{"formula": "Co2Pt", "sg": "C2/m", "case": "spins up-up-down-down", "xc": "MVS", "highest spin moment of any atom [Bohr magnetons]": 1.935}
{"formula": "Ni₃Te₂", "sg": "Cmcm, no. 63", "xc": "PBEsol+DMFT", "largest local d moment surviving at long times in the paramagnet [Bohr magnetons]": 0.102, "largest equal-time local magnetic moment of any d shell [Bohr magnetons]": 0.976, "effective mass enhancement": 1.464}
{"formula": "Hf₄O", "sg": "Pm3̄m, no. 221", "xc": "MACE-MPA-0 (machine-learned potential)", "GH [GPa]": 54.46, "Hill-averaged Young's modulus [GPa]": 144.8, "elastic constant C11 [GPa]": 182.2, "elastic constant C12 [GPa]": 121.4, "elastic constant C44 [GPa]": 80.44, "Poisson's ratio (Voigt–Reuss–Hill average)": 0.330}
{"formula": "Ti₆Al₂C", "sg": "Fm3̄m, no. 225", "xc": "PBEsol+DMFT", "calculated bandgap energy [eV]": 0.00}
{"formula": "NaScTa₂O₆", "sg": "Fm3̄m, no. 225", "xc": "MACE-MPA-0 (machine-learned potential)", "formation enthalpy [eV per atom]": -2.64}
{"formula": "Ba₄SbTe₂I", "sg": "Fmmm, no. 69", "xc": "HSE06 hybrid DFT", "volume [Å^3/atom]": 44.4}
{"formula": "Ce₂FeO₄", "sg": "I4/mmm, no. 139", "xc": "DFT (PBEsol)", "ρ [g/cm3]": 7.729, "mean NN distance [Å]": 2.072, "a [Å]": 3.740, "unit-cell parameter c [Å]": 12.29, "⟨d⟩ from the Ce site to its 9 NNs [Å]": 2.568}
{"formula": "In3Ga2As3Sb2", "sg": "Imm2", "case": "-1.5% uniaxial strain along [010]", "xc": "HSE06 hybrid DFT", "calculated bandgap energy [eV]": 0.28}
{"formula": "YAu₄Ag₂", "sg": "I4/mmm, no. 139", "case": "biaxially strained by -1% in the (001) plane", "xc": "DFT (PBEsol)", "near-Fermi-level density of states (DOS, window half-width ≈ 0.2 eV) [states/eV per atom]": 0.525, "total energy per atom referenced to zero strain [meV/atom]": 2.142, "average in-plane stress (σxx + σyy)/2 (tensile > 0) [GPa]": -1.926}
{"formula": "MgSi₂O₅", "sg": "Cmcm, no. 63", "xc": "MACE-MPA-0 (machine-learned potential)", "bulk elastic modulus [GPa]": 156}
{"formula": "SiSbTe₃", "sg": "Cm, no. 8", "xc": "HSE06 hybrid DFT", "calculated bandgap energy [eV]": 0.00, "experimental value": "SiSbTe3 (R-3): band gap 0.6 eV (powder, optical absorption edge)"}
{"formula": "Ni₂Cu₂Al₃", "sg": "I4mm, no. 107", "case": "biaxially strained by +1.2% in the (001) plane", "xc": "r2SCAN meta-GGA", "calculated bandgap energy [eV]": 0.00}
{"formula": "EuFCl", "sg": "P4/nmm", "xc": "DFT (PBEsol)", "volume [Å^3/atom]": 18.5}
{"formula": "CuNi₃S₄", "sg": "P4̄3m, no. 215", "xc": "r2SCAN meta-GGA", "remark": "without LO-TO splitting", "highest Γ-point phonon frequency [cm⁻¹]": 320}
{"formula": "ordered Sc₀.₆Al₀.₂Ga₀.₂N", "sg": "Imm2, no. 44", "xc": "DFT-LDA", "remark": "doubtful: it includes the strain energy of another functional's geometry", "formation enthalpy [eV per atom]": -1.92}
{"formula": "Ca3NiMnO6", "sg": "R-3c", "case": "-1.2% biaxial strain in the (11-20) plane", "xc": "MACE-MPA-0 (machine-learned potential)", "remark": "not the ground state", "volume [Å^3/atom]": 11.7}
{"formula": "ordered Hf₀.₁₂₅Ti₀.₈₇₅O₂", "sg": "P1, no. 1", "case": "+1% uniaxial deformation along [001]", "xc": "r2SCAN meta-GGA", "a [Å]": 5.171, "lattice parameter b [Å]": 5.474, "unit-cell parameter c [Å]": 9.373, "ρ [g/cm3]": 4.816, "mean NN distance [Å]": 1.899, "shortest Ti–X distance (X in the first shell) [Å]": 1.854}
{"formula": "orthorhombic SiS₂", "case": "+2% uniaxial deformation along [001]", "xc": "rev-vdW-DF2", "remark": "doubtful: it relaxed to a cell whose proportions differ from the given one's by over 8%", "total energy per atom referenced to zero strain [meV/atom]": 3.537, "σ (uniaxial, tension positive) [GPa]": 2.515}
{"formula": "WMoRuCu", "sg": "Pmm2, no. 25", "case": "under an applied pressure of 2.5 GPa", "xc": "r2SCAN meta-GGA", "near-Fermi-level density of states (DOS, window half-width ≈ 0.2 eV) [states/eV per atom]": 0.702, "Fermi velocity averaged over the Fermi surface [10⁵ m/s]": 4.203}
{"formula": "YPd₂Ge₂", "sg": "I4/mmm, no. 139", "xc": "r2SCAN meta-GGA", "formation enthalpy [eV per atom]": -0.85}
{"formula": "KTaN₂", "sg": "Fd3̄m, no. 227", "xc": "DD-r²SCANH", "calculated Eg (direct) [eV]": 2.856, "experimental value": "KTaN2 (Pbca): band gap 2.5 eV (powder, diffuse reflectance)"}
{"formula": "Hf₃Si₃N₈", "sg": "C2, no. 5", "xc": "DFT (PBEsol)", "formation enthalpy [eV per atom]": -1.35}
{"formula": "Eu2MgZnAl6", "sg": "C222", "case": "-1.5% biaxial strain in the (100) plane", "xc": "DFT (PBEsol)", "a [Å]": 6.091, "lattice parameter b [Å]": 11.19, "unit-cell parameter c [Å]": 5.960, "ρ [g/cm3]": 4.544, "mean NN distance [Å]": 2.691, "shortest Zn–X distance (X in the first shell) [Å]": 2.560}
{"formula": "MgAuF₅", "sg": "P1̄, no. 2", "xc": "PET-MAD-S 1.6 (machine-learned potential)", "bulk elastic modulus [GPa]": 42}
{"formula": "Ga₃Al₃As₂Sb₄", "sg": "P3m1, no. 156", "case": "biaxially strained by -1.6% in the (101̄0) plane", "xc": "DFT (PBEsol)", "calculated bandgap energy [eV]": 0.00}
{"formula": "ordered Sn₀.₂₅Ge₀.₇₅Se₀.₅Te₀.₅", "sg": "R3m, no. 160", "xc": "r²SCAN+rVV10", "a [Å]": 4.121, "unit-cell parameter c [Å]": 42.69, "ρ [g/cm3]": 5.948, "mean NN distance [Å]": 2.778, "shortest Ge–X distance (X in the first shell) [Å]": 2.689, "longest Ge bond length in the first coordination shell [Å]": 3.197}
{"formula": "CaAsP₂", "sg": "P1̄, no. 2", "xc": "DFT (PBEsol)", "remark": "doubtful: it relaxed to a cell whose proportions differ from the given one's by over 8%", "formation enthalpy [eV per atom]": -0.59}
{"formula": "Lu₂AsTe", "sg": "P6₃/mmc, no. 194", "xc": "r2SCAN meta-GGA", "near-Fermi-level density of states (DOS, window half-width ≈ 0.4 eV) [states/eV per atom]": 0.372}
{"formula": "MnIr₃", "sg": "Cmcm, no. 63", "xc": "SevenNet-l3i5 (machine-learned potential)", "formation enthalpy [eV per atom]": -0.16}
{"formula": "CaNi2AlAs", "sg": "I-4m2", "xc": "MACE-MPA-0 (machine-learned potential)", "formation enthalpy [eV per atom]": -0.46}
{"formula": "VWFe", "sg": "P4/nmm, no. 129", "xc": "LAK", "remark": "doubtful", "near-Fermi-level density of states (DOS, window half-width ≈ 0.2 eV) [states/eV per atom]": 0.409, "spin polarization around the Fermi energy [%]": 3.63, "highest spin moment of any atom [Bohr magnetons]": 2.952}
{"formula": "ordered Hf₀.₅Zr₀.₅Ta₀.₅Nb₀.₅Sn", "sg": "Aem2, no. 39", "xc": "DFT (PBEsol)", "volume [Å^3/atom]": 20.5}